{"compound": "Rb4HCl2Br", "space_group": "No. 10", "system": "+1% uniaxial strain along [100], other dimensions held", "method": "PBEsol", "lowest optical phonon at the zone centre (negative if imaginary) [cm⁻¹]": 36.27}
{"compound": "anatase (TiO2)", "system": "+3% shear strain between [001] and [100]", "lab value": "unstrained TiO2 (anatase, I41/amd): highest zone-centre phonon 639 cm⁻¹ (powder, Raman)", "method": "r²SCAN", "remark": "without LO-TO splitting", "highest zone-center phonon frequency [cm⁻¹]": 633}
{"compound": "AgInSeTe", "space_group": "No. 24", "method": "r2SCAN0", "calculated band gap [eV]": 1.90}
{"compound": "Zr4Co4ZnAg intermetallic", "space_group": "No. 12", "method": "LDA", "remark": "doubtful: it includes the strain energy of another functional's geometry", "formation energy [eV per atom]": -0.29}
{"compound": "In7AlSb8", "space_group": "R3m", "method": "MS1", "remark": "doubtful: it includes the strain energy of another functional's geometry", "formation energy [eV per atom]": -0.13}
{"compound": "barium calcium germanide BaCa3Ge8", "space_group": "No. 155", "method": "r2SCAN+rVV10+SOC", "formation energy [eV per atom]": -0.47}
{"compound": "beryllium manganese sulfide BeMn3S4", "space_group": "No. 8", "method": "PBEsol", "mean distance from the S site to its 4 nearest neighbours [Å]": 2.267}
{"compound": "barium gold germanide BaAuGe3", "space_group": "No. 107", "method": "WC", "calculated band gap [eV]": 0.00}
{"compound": "Cu2Al2SSe3", "space_group": "C2", "method": "mTASK", "calculated band gap [eV]": 2.65}
{"compound": "YIn2Al intermetallic", "space_group": "No. 123", "method": "r²SCAN", "lowest optical phonon at the zone centre (negative if imaginary) [cm⁻¹]": 95.97, "resistivity from phonons at 300 K (in the basal plane) [μΩ cm]": 12.36, "resistivity from phonons at 300 K (along c) [μΩ cm]": 14.28, "electron-phonon coupling constant λ": 0.438, "electrons' mean free path at 300 K [nm]": 9.996}
{"compound": "PdSn intermetallic", "space_group": "No. 194", "lab value": "PdSn (Pnma): volume 18.74 Å³/atom (diffraction)", "method": "rSCAN", "volume [Å³ per atom]": 20.1}
{"compound": "hafnium telluride HfTe2", "space_group": "No. 186", "method": "rev-vdW-DF2", "volume [Å³ per atom]": 30.4}